When intermetallic NiAgCu₅ in R3m, No. 160 is calculated with SOGGA (remark: doubtful: it includes the strain energy of another functional's geometry), the formation energy is 0.09 eV per atom. We ran HSE on intermetallic TiCr₅Ga₂ in P4̄m2, No. 115 (+1.5% uniaxial strain along [100]) and found that its calculated band gap E_g is 0.00 eV. When Ti₃GeO in Pm3̄m, No. 221 is calculated with HSE (remark: doubtful), the net magnetization is 0.80 Bohr magnetons per atom. We ran HSEsol on a sheet of Ge4Se3Te and found that its ionization potential is 4.41 eV. We ran r²SCAN on ZrTe in P-6m2 (-3% uniaxial strain along [1-100]) and found that its unit cell dimension a is 3.730 angstrom, its unit-cell edge length c is 3.901 angstrom, its density is 7.585 g/cm^3, its mean NN distance is 2.910 angstrom, its shortest Te nearest-neighbour distance is 2.910 angstrom and its largest Te–ligand distance in the first coordination shell is 2.927 angstrom. When unstrained ZrTe (P-6m2) is measured, a = 3.763, c = 3.862 Å (diffraction). We ran SCAN on the vanadium molybdenum carbide V₅MoC₄ in P4/m, No. 83 and found that its average DOS within approximately ±0.2 eV of the Fermi level is 0.449 states/eV per atom. When intermetallic La₂Mn₁₇ in R3̄m, No. 166 is calculated with GGA-PBEsol (remark: doubtful; without LO-TO splitting), the highest-frequency Γ mode without LO–TO splitting is 329 1/cm. When SnS2 in Fd-3m (at 3 GPa) is calculated with GGA-PBEsol, the CBM effective mass is 0.35 m0. When the zirconium sulfide Zr₅S₄ in I4/m, No. 87 (+1.5% biaxial strain in the (001) plane) is calculated with SevenNet-l3i5 (machine-learned potential), the energy difference ΔE with respect to the unstrained lattice is 4.897 meV atom⁻¹ and the mean in-plane stress (negative in compression) is 2.418 GPa. We ran GGA-PBEsol on the copper titanium antimonide CuTi₂Sb₃ in P4̄m2, No. 115 and found that its volume per atom is 19.2 A^3/atom. In experiments on it, the volume is 22.18 Å³/atom (diffraction). We ran HSE on the rubidium scandium gallium fluoride RbScGaF₇ in Imma, No. 74 and found that its photon energy at which the absorption coefficient reaches 10 μm⁻¹ is 8.401 eV, its reflectivity at 589 nm is 3.766 %, its refractive index at 589 nm is 1.482, its 589 nm extinction coefficient is 0.000, its refractive index at 193 nm is 1.593 and its 193 nm extinction coefficient is 0.000. We ran PET-OMat-S+D3(BJ) (machine-learned potential) on the lithium sodium vanadium selenide LiNa₂VSe₄ in I4̄2m, No. 121 and found that its lowest Γ-point phonon frequency excluding acoustic modes (imaginary reported as negative) is -65.83 1/cm.